Q: What does GGA-PBE give for BST 50/50 (P4/mmm, No. 123)?
A: The V/N is 12.6 Å³ per atom.

Task: estimate the PET-OMat-S (machine-learned potential) result for Ga2Al2N3P (Pm, No. 6).
Answer: bulk modulus 134 GPa

Task: estimate the r²SCAN result for NbWS3Te (P3m1) (on the lattice of NbVS3Te).
Answer: D(E) averaged from about 0.2 eV below to about 0.2 eV above EF 0.458 states/eV per atom

Q: What does GGA-PBEsol give for YScO3 (R3c) (remark: doubtful)?
A: The computed minimum vertical band gap is 4.574 eV.

Task: estimate the DFT-LDA result for BaGd (Pm-3m, No. 221) (ε_biax = +2% in the (001) plane, all other strains zero).
Answer: net spin moment 3.73 μB/atom

Task: estimate the MACE-MPA-0 (machine-learned potential) result for HfZr2Nb2N5 (R3m).
Answer: formation enthalpy -1.46 eV per atom

Task: estimate the GGA-PBE result for NaLiB2O4 (I-4, No. 82) (-1.2% uniaxial strain parallel to [110]).
Answer: direction-averaged hole mass mh (harmonic mean) 3.528 m_0, E_strain 0.734 meV per atom and uniaxial normal stress (compression negative) -2.181 GPa

Task: estimate the GLLB-SC result for a 2D sheet of Mo2SSe3.
Answer: direction-averaged hole mass mh (harmonic mean) 0.595 m_0

Task: estimate the r²SCAN result for Pb4TeSe3 (Pm-3m, No. 221) (-3.6% uniaxial strain parallel to [111]).
Answer: V/N 30.6 Å³ per atom

Q: What does SevenNet-0 (machine-learned potential) give for CoAl2 (P-3m1, No. 164)?
A: The bulk modulus is 173 GPa.

Q: What does PET-OMat-S (machine-learned potential) give for cobalt monoboride (Cmcm, No. 63) (uniaxial ε_[100] = +2.4%, ε⊥ = 0)?
A: The E_strain is 5.201 meV per atom and the uniaxial normal stress (compression negative) is 8.779 GPa.

Q: What does GGA-PBEsol give for ScTaInC (P6_3mc, No. 186)?
A: The formation enthalpy is -0.63 eV per atom.

Q: What does HSEsol give for gamma-trisilicon tetranitride?
A: The computed electronic band gap is 4.66 eV.
In experiments on it, the band gap is 4.8 eV (cubic spinel, powder, soft X-ray absorption and emission spectroscopy).

Q: What does GGA-PBEsol give for TaSiCSn (Pmm2, No. 25) (ε_biax = -2.4% in the (001) plane, all other strains zero)?
A: The D(E) averaged from about 0.2 eV below to about 0.2 eV above EF is 0.469 states/eV per atom, the average electron speed at the Fermi level is 4.350 10⁵ m/s and the ⟨σ∥⟩ (tension positive) is -7.645 GPa.

Task: estimate the SevenNet-l3i5 (machine-learned potential) result for Ti2MoWCN (Imm2, No. 44) (under biaxial strain of +0.5% in the (001) plane).
Answer: E_strain 0.820 meV per atom and ⟨σ∥⟩ (tension positive) 2.073 GPa

Task: estimate the GGA-PBE result for B2 FeCo.
Answer: average electron speed at the Fermi level 3.431 10⁵ m/s, spin polarization ratio near the Fermi energy -61.63 % and maximum atom-resolved spin moment 2.769 μB
Experiment gives it an ordered moment of 2.9 μB (for Fe, ordered alloy, neutron diffraction and magnetometer).

Task: estimate the revPBE result for AuGa2 (Fm-3m, No. 225).
Answer: D(E) averaged from about 0.2 eV below to about 0.2 eV above EF 0.306 states/eV per atom and average electron speed at the Fermi level 11.19 10⁵ m/s

Task: estimate the PBE+D3(BJ) result for Mo2S3Se (R3m, No. 160).
Answer: direction-averaged hole mass mh (harmonic mean) 0.740 m_0

Task: estimate the GGA-PBEsol result for ZrNbMo2N4 (P2/m, No. 10) (under biaxial strain of +0.75% in the (001) plane).
Answer: longest N bond length in the first coordination shell 2.267 angstrom and out-of-plane strain ε⊥ for the (001) orientation -0.352 %

Task: estimate the PET-MAD-S 1.6+D3(BJ) (machine-learned potential) result for Li2TiWF12 (R-3m, No. 166).
Answer: formation enthalpy -3.20 eV per atom

Q: What does GGA-PBEsol give for YSc2InN4 (I-4m2, No. 119) (under biaxial strain of +1.5% in the (001) plane)?
A: The computed minimum vertical band gap is 0.661 eV.

Task: estimate the GGA-PBE result for Y2InN3 (P-3m1, No. 164).
Answer: CBM effective mass 0.42 m_0

Q: What does DFT-LDA give for Ga4SeS3 (P3m1, No. 156) (under biaxial strain of -0.75% in the (0001) plane)?
A: The direction-averaged hole mass mh (harmonic mean) is 0.325 m_0.

Q: What does r²SCAN give for AuAg3 (R-3m, No. 166)?
A: The D(E) averaged from about 0.2 eV below to about 0.2 eV above EF is 0.242 states/eV per atom and the average electron speed at the Fermi level is 13.96 10⁵ m/s.

Q: What does GGA-PBEsol give for Ni3Fe (I4/mmm, No. 139) (under biaxial strain of +2.4% in the (001) plane)?
A: The V/N is 10.8 Å³ per atom.
As measured, unstrained Ni3Fe (Pm-3m) has a volume of 11.14 Å³/atom (diffraction).

Task: estimate the GGA-PBEsol result for Cu3In5 (Pm, No. 6) (under biaxial strain of -1.5% in the (001) plane).
Answer: D(E) averaged from about 0.2 eV below to about 0.2 eV above EF 0.351 states/eV per atom, E_strain 2.932 meV per atom and ⟨σ∥⟩ (tension positive) -1.448 GPa

Q: What does PET-OMat-S (machine-learned potential) give for Hg4S2TeSe (P-4m2, No. 115) (remark: without LO-TO splitting)?
A: The maximum zone-center phonon frequency (no LO-TO splitting) is 219 1/cm.

Q: What does GGA-PBE give for Cu5Ge2 (R-3m, No. 166) (under biaxial strain of -1.2% in the (0001) plane)?
A: The V/N is 13.9 Å³ per atom.

Task: estimate the r²SCAN result for InAg7O4 (R-3m).
Answer: mass per unit volume 7.091 g/cm3, average nearest-neighbor distance ⟨dNN⟩ 2.100 angstrom, length of lattice vector a 6.283 angstrom, length of lattice vector c 19.19 angstrom and average nearest-neighbor distance at the 2-coordinate In site 2.215 angstrom

Q: What does GGA-PBEsol give for Mg2Cu3O5 (Imm2, No. 44)?
A: The V/N is 10.5 Å³ per atom.

Q: What does r²SCAN give for YSc3InN5 (Imm2, No. 44) (under an applied pressure of 5 GPa)?
A: The computed minimum vertical band gap is 1.237 eV.

Q: What does GGA-PBEsol give for beta-brass (CuZn)?
A: The D(E) averaged from about 0.2 eV below to about 0.2 eV above EF is 0.244 states/eV per atom, the average electron speed at the Fermi level is 13.49 10⁵ m/s, the stiffness matrix element C12 is 135.1 GPa and the stiffness matrix element C44 is 100.3 GPa.
In experiments on it, the C12 is 109.7 GPa (single crystal) and the C44 is 82 GPa (B2, single crystal, 298 K).